Task: estimate the DFT-PBE result for SnO2 in P42/nmc.
Answer: volume 11.9 Å3/atom
Experiment gives SnO2 (P42/mnm) a volume of 11.92 Å³/atom (diffraction).

Task: estimate the RPBE result for zinc-blende indium phosphide (under biaxial strain of +1.5% in the (001) plane).
Answer: volume 27.6 Å3/atom
When unstrained InP (F-43m) is measured, the volume is 25.27 Å³/atom (diffraction).

Task: estimate the DFT-PBEsol result for Sr2TiPbO6 in P4/mmm (at 7.5 GPa).
Answer: volume 12.8 Å3/atom

Q: What does DFT-r2SCAN give for SnSi3C2Ge2 in No. 25 (+2.4% (001) biaxial strain, out-of-plane dimension fixed)?
A: The computed E_gap is 0.00 eV.

Task: estimate the PBE+D2 result for LiFeC2O6 in R32.
Answer: magnetic moment 0.50 μB per atom

Q: What does DFT-PBEsol give for ordered Sn0.5Si0.5S2 in No. 5?
A: The computed smallest valence-to-conduction band gap at the same k-point is 1.603 eV.

Task: estimate the DFT-PBEsol result for ordered Ge0.1Si0.9 in No. 160.
Answer: CBM effective mass 0.26 m₀

Task: estimate the DFT-PBEsol result for Ti2CoCu in No. 123.
Answer: volume 13.3 Å3/atom

Task: estimate the DFT-PBEsol result for MoAg in No. 166 (same cell size and shape as MoCu).
Answer: D(E) averaged from about 0.2 eV below to about 0.2 eV above E_F 0.650 states/eV per atom, mean carrier speed at the Fermi energy 6.686 10⁵ m/s, Hill-averaged shear modulus G_H 89.20 GPa, E_Hill 248.3 GPa, second-order elastic constant C11 522.0 GPa and second-order elastic constant C12 397.4 GPa

Q: What does MACE-MPA-0 (machine-learned potential) give for Al3NP2 in No. 156?
A: The second-order elastic constant C44 is 36.31 GPa, the polycrystalline Poisson's ratio ν (Hill average) is 0.326, the hardness (Vickers, empirical estimate) is 5.928 GPa, the longitudinal wave velocity of the polycrystalline aggregate is 7.760 km s⁻¹, the transverse acoustic velocity v_T in polycrystalline form is 3.940 km s⁻¹ and the θ_D from the mean sound velocity is 509.6 K.

Q: What does DFT-PBE give for NaNiVO4 in No. 63?
A: The magnetic moment is 0.29 μB per atom.

Task: estimate the DFT-PBEsol result for AgCu2AuSn2 in No. 107 (at 4.5 gigapascals).
Answer: D(E) averaged from about 0.2 eV below to about 0.2 eV above E_F 0.297 states/eV per atom

Task: estimate the DFT-r2SCAN result for ε-gallium telluride.
Answer: computed E_gap 0.48 eV
In the lab, GaTe (C2/m) shows a band gap of 1.66 eV (298 K).

Task: estimate the PBE+U result for K6Cr2O7 in No. 14.
Answer: volume 19.2 Å3/atom

Q: What does DFT (LDA) give for Zr5Te2Se2 in No. 12?
A: The volume is 22.3 Å3/atom.

Task: estimate the DFT-r2SCAN result for zinc metasilicate in No. 72 (+1.5% strain applied along the [100] axis).
Answer: volume 14.0 Å3/atom
When unstrained ZnSiO3 (C2/c) is measured, the volume is 11.05 Å³/atom (diffraction).